DFT results

Within SevenNet-0 (machine-learned potential), Ti3Si4C7 (R3m, #160) is found to have a formation energy of -0.25 eV/atom.

RbKPb2Sb2 (P4mm) was studied in PBEsol, where its formation energy equals -0.25 eV/atom.

Within SevenNet-l3i5 (machine-learned potential), Na3TeO3F3 (R3, #146) is found to have a formation energy of -1.97 eV/atom.

Within MACE-MPA-0 (machine-learned potential), ZnB2SiO6 (R-3, #148) is found to have a formation energy of -2.41 eV/atom.

Within r²SCAN+rVV10, Lu2Ga2P2SbAs (P2, #3) is found to have a formation energy of -0.60 eV/atom.

Within r²SCAN+rVV10+SOC, Sn4CGe3 (P-4m2, #115) is found to have a formation energy of 0.36 eV/atom.

Within PBEsol, Ta5Nb3Pt4 (I4mm, #107) is found to have a formation energy of -0.43 eV/atom.

Co2AlSi (P4/mmm, #123) was studied in SevenNet-0 (machine-learned potential), where its formation energy equals -0.60 eV/atom.

Within BLYP+D3, arsenic oxychloride (AsOCl) (P4/nmm, #129) is found to have a formation energy of -0.78 eV/atom.

Pt3Al (P-6m2, #187) was studied in LDA, where its formation energy equals -0.49 eV/atom. Measurements on Pt3Al (P4/mbm) find a formation enthalpy of -280 kJ/mol (quoted from the de Boer 1988 and Pretorius 1991 compilations).

Within HSE06, Cu2YGaS4 (I-4, #82) is found to have a formation energy of -1.04 eV/atom.

Within PBEsol, Ac2AlInTe4 (Pm, #6) is found to have a formation energy of -1.04 eV/atom.